Simulation summary

PtS2Cl6 (space group P-1), under an applied pressure of 1 GPa by rev-vdW-DF2 → calculated band gap 1.6 eV
Al3Ga2AsSb4 (space group Cm), uniaxial [010] strain of +1% by mBJ → calculated band gap 1.1 eV
SnZnNa2Se4 (space group I-42m), ordered, space group I-42m, 100% unlike pairs by LDA → calculated band gap 1.3 eV
hcp Fe, uniaxially strained by +3% along [1-100], zero transverse strain by optB88-vdW → calculated band gap 0.0 eV [measured: unstrained Fe (Im-3m): band gap 0 eV (a metal, no gap)]
In3AuPt2Gd3 (space group P-62m) by HSEsol → calculated band gap 0.0 eV
Mg4CsSbAs2 (space group P4/mmm) by LDA → calculated band gap 0.8 eV
ScF3 (space group P63/mmc) by HSE06 → calculated band gap 7.2 eV
rosiaite (PbSb2O6), -1.5% isotropic strain within the (0001) plane by LDA → calculated band gap 1.7 eV [measured: PbSb2O6 (P-31m): optical gap 3.54 eV (taking the edge as indirect, at an unstated temperature, by diffuse reflectance, on a powder)]
Bi2O2Se (space group I4/mmm), uniaxial [100] strain of -0.75% by LAK → calculated band gap 0.9 eV
C4H12F4O2S2Pb2 (space group P-1), under an applied pressure of 4.5 GPa by mBEEF → calculated band gap 4.4 eV
Al3Zr2Hf2 (space group P6/mmm), biaxially strained by +2% in the (0001) plane, cell otherwise fixed by N12-SX → calculated band gap 0.0 eV
Al5NiCoTi4 (space group Pm), -2% isotropic strain within the (010) plane by TM → calculated band gap 0.0 eV
CsAu (space group Pm-3m), at 2 GPa by GW (G0W0@PBE) → calculated band gap 1.6 eV [measured: CsAu (CsCl type, Pm-3m) at ambient pressure: optical gap 2.6 eV (298 K)]
C6H4ClNO (space group P21) by HSE06+D3(BJ) → calculated band gap 2.1 eV
YSc2S (space group R-3m) by HSE06 → calculated band gap 0.0 eV
UGeSe (space group I4/mmm), uniaxially strained by +1.5% along [001], zero transverse strain by r2SCAN → calculated band gap 0.0 eV